First-principles data

Calculations on Cl$_4$CsH$_2$Rb in I422 with HSE06 yield a volume of 29.4 Å^3/atom.
With HSE06, we obtain for Co$_5$Ge in P2/m a volume of 11.9 Å^3/atom.
Calculations on Bi3SbO2Se4 in Cm with r2SCAN yield a volume of 25.1 Å^3/atom.
Calculations on chalcopyrite P$_2$SnZn (+3% axial strain in the [110] direction) with PBEsol yield a volume of 22.6 Å^3/atom.
With HSE06, we obtain for Al$_5$AsInSb$_5$ in P3m1 (+1.5% equibiaxial strain in (11$\bar{2}$0)) a volume of 29.8 Å^3/atom.
Calculations on F$_2$OSe in P1 (pressurized to 2 GPa) with HSE06+D3(BJ) yield a volume of 15.0 Å^3/atom. Experiment gives F2OSe (Pca21) at ambient pressure a volume of 16.44 Å³/atom (diffraction).
Calculations on Cd$_2$GaLiTe$_4$ in I$\bar{4}$2m (pressurized to 1.5 GPa) with PBEsol yield a volume of 30.5 Å^3/atom.
Calculations on MoTa$_3$ in Immm with OFR2 yield a volume of 17.1 Å^3/atom.